Calculated properties

- Ba₃LaBi₂ [Cmcm]: DFT-PBE E_form -0.77 eV atom⁻¹
- PrBiOSe₂ [P4/nmm]: r²SCAN+rVV10 cell volume per atom 24.6 Å^3/atom
- CaYNi₄ [F4̄3m]: DFT (r2SCAN) largest atom-resolved magnetic moment 0.11 Bohr magnetons, magnetization 0.04 T, magnitude of the spin polarization at the Fermi level 28 %
- Sc₂TcCo [Fm3̄m]: DFT (r2SCAN) E_form -0.14 eV atom⁻¹
- HfVGe [I4/mmm], (112) surface: r²SCAN+rVV10 work function Φ 4.38 eV
- tungsten dichloride dioxide [Cc]: hybrid DFT (HSE06) computed energy gap 3.19 eV [experimental value: band gap 2.8 eV (UV-vis diffuse reflectance)]
- SrAl₄ [I4/mmm]: r²SCAN+rVV10 total magnetic moment per atom 0.00 μB per atom
- Be4P6N12S [P1]: hybrid DFT (HSE06) computed energy gap 4.53 eV
- InP doped with magnesium to 2×10¹⁶ cm⁻³ and strained by +0.6%: VASP (r²SCAN) (remark: the next with an even envelope) separation from the next energy level 23.6 meV
- GdNiSb₂ [P4/nmm]: DFT (r2SCAN) crystal density 8.44 g/cm³, decomposition energy ΔEd (compound minus competing phases) 54 meV/atom, cohesion energy 4.19 eV atom⁻¹, DOS(EF) 0.55 per eV per atom
- SnSe–SnS mixed crystal with 30% SnS and Ag impurities at a density of 10^19.1 cm⁻³ (growth conditions: 700 °C, anion share 1): our DFT code (r²SCAN) (remark: in holes, at the solubility limit) base-10 logarithm of the doping limit per cm³ 20.46
- L10 MnNi [P4/mmm]: DFT-PBE cell volume per atom 11.7 Å^3/atom [experimental value: volume 11.89 Å³/atom (diffraction)]